Computed values

Compound, Space group, Case, Functional, Result, observed
rock salt indium arsenide, Fm-3m, (001) plane strained biaxially by +1%, DFT-HSE06, average volume per atom 23.3 Å^3/atom, unstrained InAs (F-43m): volume 27.79 Å³/atom (diffraction)
In2Ga5N4As3, Cm, -, DFT-HSE06, formation energy from the elements -0.13 eV atom⁻¹, -
W2Nb2S4TeSe3, Pm, -, r2SCAN+rVV10, density of states N(E) averaged over approximately E_F ± 0.4 eV 0.357 states/eV per atom; largest normal-mode wavenumber at the simulation cell's Brillouin-zone center 410.6 1/cm, -
HfPt₆Ga, P4/mmm, -, MS0, density of states N(E) averaged over approximately E_F ± 0.2 eV 0.499 states/eV per atom, -